Task: estimate the PET-OMAD-S (machine-learned potential) result for Rh in #225.
Answer: shear modulus (VRH average) 177.8 GPa, VRH-averaged elastic modulus E 438.9 GPa, c$_{11}$ 472.7 GPa, c$_{12}$ 176.0 GPa, c$_{44}$ 200.7 GPa and Poisson's ratio (Voigt–Reuss–Hill average) 0.234
Measurements on it find a shear modulus of 153 GPa, a Young's modulus of 372 GPa (298 K), a C11 of 413 GPa (fcc, 300 K), a C12 of 194 GPa (single crystal), a C44 of 184 GPa (single crystal) and a Poisson's ratio of 0.26 (fcc).

Task: estimate the rev-vdW-DF2 result for ScB$_{5}$As$_{6}$ in #38.
Answer: formation enthalpy 0.46 eV/atom

Q: What does HSE06 hybrid DFT give for Cs$_{4}$I$_{3}$Br in #229 (external pressure of 1.5 GPa)?
A: The calculated E$_{g}$ is 4.83 eV.

Q: What does PET-MAD-S 1.6 (machine-learned potential) give for Zn2SeTe in P3m1 (remark: without LO-TO splitting)?
A: The highest-frequency Γ mode without LO–TO splitting is 207 cm^-1.

Q: What does DFT (PBEsol) give for alpha-ZrSi (-2.4% (001) biaxial strain, out-of-plane dimension fixed)?
A: The avg. NN distance r$_{NN}$ is 2.538 Å, the smallest first-neighbour distance of silicon is 2.412 Å and the largest Si–ligand distance in the first coordination shell is 2.860 Å.

Q: What does DFT (PBE) give for AgCuSn2 in P3m1?
A: The cell volume per atom is 21.5 Å³/atom.

Q: What does DFT (PBEsol) give for Ta$_{3}$NbC$_{4}$ in #221?
A: The lowest q = 0 optical phonon frequency ν$_{opt}$ (minus sign if imaginary) is 149.9 cm^-1.

Q: What does DFT-LDA give for HfSnSe$_{4}$ in #10?
A: The DOS within ~0.2 eV of E$_{F}$ is 0.251 states/eV per atom.

Task: estimate the PET-OMat-S (machine-learned potential) result for RbLiCuBr$_{4}$ in #119.
Answer: compression modulus 12 GPa

Task: estimate the DFT (PBEsol) result for a 2D form of InGaSe$_{2}$ (uniaxial strain ε$_{xx}$ = +1%, x ∥ shortest lattice vector).
Answer: E$_{strain}$ 0.480 meV per atom and in-plane uniaxial stress (+ tensile, − compressive) 0.549 N/m

Q: What does vdW-DF-cx give for CdHgPBr in Pmm2 (at 2 GPa) (remark: doubtful)?
A: The orientationally averaged effective hole mass (harmonic average) is 0.457 mₑ.

Q: What does r2SCAN+D3(BJ) give for CuSe2O5 in C2/c (+0.75% biaxial strain in the (010) plane) (remark: not the ground state)?
A: The cell volume per atom is 13.7 Å³/atom.
As measured, unstrained CuSe2O5 (C2/c) has a volume of 13.97 Å³/atom (292 K, diffraction).

Task: estimate the PBE+D3(BJ) result for Al2SeS in P-6m2 (+1.6% biaxial strain in the (0001) plane).
Answer: cell volume per atom 23.5 Å³/atom

Q: What does AM05 give for Li$_{4}$In$_{2}$GaBi in #166?
A: The cell volume per atom is 19.2 Å³/atom.

Task: estimate the HSE06@PBE result for Cd$_{2}$Sn$_{2}$S$_{3}$Se in #8.
Answer: calculated E$_{g}$ 0.59 eV

Task: estimate the Stillinger-Weber (force field) result for Cd$_{3}$Zn$_{3}$SSe$_{5}$ in #156.
Answer: cell volume per atom 24.6 Å³/atom